Calculated properties

When cubic ReO$_3$ in Pm$\bar{3}$m (+2% uniaxial strain along [001]) is calculated with r2SCAN meta-GGA, the volume is 14 Å³ per atom. When unstrained ReO3 (Pm-3m) is measured, the volume is 13.02 Å³/atom (diffraction). When zincblende GaSb is calculated with PBEsol+D3(BJ), the theoretical smallest direct gap is 0.214 eV. In experiments on it, the band gap is 0.75 eV (zincblende, 300 K, direct).